Simulation summary

3C-silicon carbide
functional: PBE+D3(BJ)
mean electronic relative permittivity: 6.983
long-wavelength refractive index (mean over directions): 2.643
birefringence (extraordinary less ordinary index): 0.000
expt.: electronic permittivity 6.52, refractive index 2.65 (cubic, at 589 nm); SiC (phase not stated): size of the birefringence 0.043 (visible)

cubic antiperovskite lithium oxychloride, +1.5% biaxial strain in the (111) plane
functional: LDA
mean electronic relative permittivity: 3.235